{"formula": "orthorhombic TaCoAg", "sg": "Cmcm", "case": "-0.8% uniaxial strain along [010]", "xc": "EAM (force field)", "remark": "doubtful: it relaxed to a cell whose proportions differ from the given one's by over 8%", "elastic strain energy [meV per atom]": 0.329, "uniaxial stress σ (positive in tension) [GPa]": -0.860}
{"formula": "L1₁-ordered PtCu", "case": "+1.6% biaxial strain in the (10-10) plane, other dimensions held", "xc": "r2SCAN", "average nearest-neighbour interatomic distance [Å]": 2.676, "shortest Pt–neighbor distance in the first coordination shell [Å]": 2.676, "largest Pt–ligand distance in the first coordination shell [Å]": 2.761}
{"formula": "monoclinic Pt3Se4Te2", "sg": "Cm", "xc": "rMS-RPBEl", "density of states within about 0.2 eV of the Fermi energy [states/eV per atom]": 0.302}
{"formula": "tetragonal Fe8Hg", "sg": "I4/mmm", "xc": "PET-OMat-S (machine-learned potential)", "B0 [GPa]": 133}
{"formula": "Y2GaAl4Si", "sg": "Amm2", "case": "-1.5% biaxial strain in the (001) plane", "xc": "PBEsol", "mean atomic volume [Å³/atom]": 18.4}
{"formula": "monoclinic NaZrPO5", "sg": "C2/c", "case": "+3.6% biaxial strain in the (001) plane, other dimensions held", "xc": "DD-r2SCANH", "theoretical E_gap [eV]": 7.37}
{"formula": "NiAs-type magnesium telluride", "case": "+4.5% biaxial strain in the (0001) plane", "xc": "LDA", "theoretical smallest direct gap [eV]": 0.882, "observed": "unstrained MgTe (F-43m): band gap 3.5 eV (quoted in the Experimental column of Table 1)"}
{"formula": "orthorhombic Ti2Ta2CoAl7", "sg": "Imm2", "case": "-1% biaxial strain in the (001) plane", "xc": "PET-OMat-S (machine-learned potential)", "mean atomic volume [Å³/atom]": 15.3}
{"formula": "C7H9NO2S", "sg": "P1", "xc": "rev-vdW-DF2", "remark": "doubtful", "hole effective mass mh* harmonically averaged over directions [m0]": 4.176}
{"formula": "tetragonal vanadyl phosphate", "sg": "P4/nmm", "case": "started as P4/n", "xc": "r2SCAN", "remark": "doubtful: two programs disagree under PBEsol", "c-axis lattice parameter [Å]": 4.229}
{"formula": "rhombohedral Y2ScAlO6", "sg": "R-3", "case": "-0.8% uniaxial strain along [0001]", "xc": "PBEsol", "wavenumber of the lowest-lying optical phonon at the Brillouin zone centre (negative if imaginary) [cm⁻¹]": 120.9, "one-third of the trace of the high-frequency dielectric tensor": 4.522, "orientationally averaged refractive index in the long-wavelength limit": 2.127, "linear birefringence (e-ray index minus o-ray index)": -0.131}
{"formula": "monoclinic RbInI4O12", "sg": "C2", "case": "+1% biaxial strain in the (001) plane", "xc": "HSE06", "theoretical E_gap [eV]": 4.53}